DFT results

* B2 TiCo (Pm-3m): vdW-DF (remark: doubtful: it includes the strain energy of another functional's geometry) E_f -0.40 eV atom⁻¹; vs observed: formation enthalpy = -82.6 kJ/mol (298 K, direct synthesis calorimetry)
* rhombohedral Bi1 Sb1 Se1 Te2 (No. 160), two-dimensional crystal, 3L: PBEsol+D3(BJ) calculated direct gap Eg,dir 0.261 eV
* rhombohedral Cd1 K4 P2 (No. 166): B3PW91 calculated bandgap energy 1.96 eV
* orthorhombic Pd1 Pt1 Si2 (100) (No. 31), 5.3 Å slab: PBE density of states N(E) averaged over approximately EF ± 0.2 eV 0.422 states/eV per atom